Simulation summary

CdHgZn2Se4 (space group P-42m), [110]–[001] shear strain: +3% / r2SCAN / calculated smallest direct gap 0.775 eV
InGa4Sb5 (space group R3m), -1.2% biaxial strain in the (0001) plane / r2SCAN (remark: doubtful: the gap is so narrow that the bands may be crossed or inverted) / calculated smallest direct gap 0.103 eV
CuCdGaS3 (space group Cm), (001) biaxial strain, ε = +3% / PBE0 / calculated smallest direct gap 2.025 eV
NbO2F (space group Imma) / HISS / calculated smallest direct gap 4.209 eV [measured: NbO2F (alloy, Pm-3m): band gap = 3.2 eV]
InTaO4 (space group C2/m) / GW (G0W0 from r2SCAN) / calculated smallest direct gap 5.743 eV
BeCd3SeTe3 (space group Pmm2) / GW (G0W0 from r2SCAN) / calculated smallest direct gap 1.817 eV
ilmenite-type LiNbO3 (space group R-3), +0.5% biaxial strain in the (0001) plane / HSE06 / calculated smallest direct gap 5.490 eV [measured: unstrained LiNbO3 (R3c): smallest direct gap = 4.12 eV (optical absorption)]
1T-SnSe2 / HSE06+D3 / calculated smallest direct gap 1.960 eV [measured: smallest direct gap = 1.62 eV (optical measurement)]
MoSiGe (space group P3212), (0001) biaxial strain, ε = +1.5% / HISS / calculated smallest direct gap 1.056 eV / energy relative to the unstrained cell 7.873 meV/atom / mean in-plane stress, positive in tension 5.923 GPa
InGa2Al3N6 (space group P3m1) / DD-RSH-CAM / calculated smallest direct gap 3.060 eV
InAl4P5 (space group Imm2), +4.5% shear strain between [100] and [001] / r2SCANh / calculated smallest direct gap 2.216 eV
ordered W0.5Mo0.5Se2 (space group Cm), at a pressure of 4 GPa / HSE06+D3 / calculated smallest direct gap 1.767 eV [measured: W0.5Mo0.5Se2 (alloy, P63/mmc) at ambient pressure: smallest direct gap = 1.56 eV (optical absorption at room temperature)]
Mg3Zn3SnO8 (space group C2/m), lattice parameters set to Mg3Zn3GeO8 values / HSE06 / calculated smallest direct gap 3.837 eV
Mg8SeSTe6 (space group Pm), +1% uniaxial strain along [010] / PBEsol / calculated smallest direct gap 2.339 eV
RbZnSb (space group P-6m2) / HSE06 / calculated smallest direct gap 1.123 eV
NaAuS2 (space group Pmmm) / MGGAC / calculated smallest direct gap 1.049 eV
ordered Mg0.5Zn0.5S (space group I-42d), at a pressure of 2 GPa / HSE06 / calculated smallest direct gap 4.074 eV
VCuSe2 (space group P63mc) / v2-sregTM (remark: doubtful: the gap is so narrow that the bands may be crossed or inverted) / calculated smallest direct gap 0.541 eV
Ag2ZnTiS3Te (space group Cm) / MN15 / calculated smallest direct gap 3.187 eV
Ga3Al2P3Sb2 (space group R3m), on the lattice of Ga3Al2P3As2 / HSEsol / calculated smallest direct gap 0.653 eV
Ba2Ag5LaSe5S (space group Cm) / HSE06 / calculated smallest direct gap 2.134 eV
SrLaNO (space group R3m) / DD-RSH-CAM / calculated smallest direct gap 3.286 eV
ZrSiC2 (space group P63mc), -2.25% (0001) biaxial strain, out-of-plane dimension fixed / LDA / calculated smallest direct gap 0.778 eV
Tl3OCl (space group C2/m) / HSE06 / calculated smallest direct gap 1.177 eV
FeAsTe (space group P21/c), -3% axial strain along [010] at fixed cross-section / HISS / calculated smallest direct gap 1.821 eV / energy relative to the unstrained cell 13.76 meV/atom / uniaxial stress, positive in tension -8.722 GPa
BaMgTe2 (space group R-3m) / rMS-RPBEl / calculated smallest direct gap 2.182 eV
AuAlS2 (space group C2/c), (001) biaxial strain, ε = -1.5% / PBEsol+D3 / calculated smallest direct gap 0.962 eV
AuRhO2 (space group R-3m) / LDA / calculated smallest direct gap 0.960 eV
Cs3KLi2P2 (space group Pm), [001]–[010] shear strain: +2.25% / DD-RSH-CAM / calculated smallest direct gap 2.001 eV
InAlO3 (space group R3m) / r2SCAN0 / calculated smallest direct gap 5.298 eV
ordered Sn0.375Si0.625 (space group R3m), at a pressure of 4 GPa / HSEsol / calculated smallest direct gap 0.704 eV
SrCaAuSb (space group F-43m), -0.75% uniaxial strain parallel to [100] / GW (G0W0 from HSE06) / calculated smallest direct gap 0.733 eV